## WO3 (tungstia) (P-42_1m, no. 113), -2.25% biaxial strain in (100), no Poisson relaxation
PET-OMat-S (machine-learned potential) results
lowest optical phonon at the zone centre (negative if imaginary): 46.33 cm⁻¹

## SnSi7 (Amm2), +0.75% uniaxial strain along [001]
GFN1-xTB (tight binding) results
volume: 23.0 Å³/atom

## γ-TeO2 (P212121)
hybrid DFT (HSE06) results
theoretical smallest direct gap: 4.471 eV
observed: TeO2 (alpha-TeO2 (paratellurite), P41212): smallest direct gap 3.79 eV (powder, diffuse reflectance spectroscopy)

## ordered Cd0.25Zn0.75S0.75Te0.25 (P3m1, no. 156)
DFT (LDA) results
volume: 22.1 Å³/atom

## Ti4As5 (titanium arsenide) (I4/m, no. 87)
PET-OMat-S (machine-learned potential) results
elastic constant C44: 31.85 GPa
Poisson's ratio (Hill average): 0.269
longitudinal speed of sound in a polycrystal: 5.254 km/s
transverse speed of sound in a polycrystal: 2.952 km/s
elastic Debye temperature: 369.5 K

## Nb-Cr-Cu compound Nb2CrCu (Fm-3m, no. 225)
DFT (LDA) results
density of states within about 0.2 eV of the Fermi level: 0.862 states/eV per atom

## Ba2IrNiO6 (Fm-3m), +3% biaxial strain in the (001) plane, other dimensions held
DFT (LDA) results
density of states within about 0.2 eV of the Fermi level: 0.674 states/eV per atom
spin polarisation near the Fermi level: 21.19 %
largest spin moment on one atom: 1.527 μB

## Sr-Mg-Ir-Ga compound SrMgIrGa (R3m, no. 160)
DFT (r2SCAN) results
resistivity from phonons at 300 K (in the basal plane): 21.93 μΩ cm
resistivity from phonons at 300 K (along c): 156.6 μΩ cm
electron-phonon coupling constant λ: 0.508
electrons' mean free path at 300 K: 5.541 nm

## Ti3Ru3C2N4 (P3m1)
hybrid DFT (HSE06) results
volume: 9.9 Å³/atom

## TiPt2Se6 (titanium platinum selenide) (P-3m1, no. 164), under 6 GPa
LDA (VWN) results
density of states within about 0.2 eV of the Fermi level: 0.283 states/eV per atom

## MgCdInBi (Pmmm), -2.4% uniaxial strain along [001]
DFT (r2SCAN) results
longest distance from Cd to its first shell of neighbours: 3.419 Å

## ZnIn2Se4 (zinc indium selenide) (Fd-3m, no. 227)
DFT (r2SCAN) results
formation energy: -0.71 eV/atom

## Be2SSe (P-4m2), at 4.5 GPa
SCAN results
volume: 15.0 Å³/atom

## NbMoCN (R3m), at 10 GPa
hybrid DFT (HSE06) results
volume: 10.3 Å³/atom

## Mg2BeSe3 (Cc)
DFT (PBEsol) results
mean electron effective mass: 0.19 m_e

## Ti-Pd-Au compound Ti6PdAu (Pm-3, no. 200)
EAM (force field) results
longitudinal speed of sound in a polycrystal: 4.420 km/s
transverse speed of sound in a polycrystal: 1.600 km/s
elastic Debye temperature: 206.5 K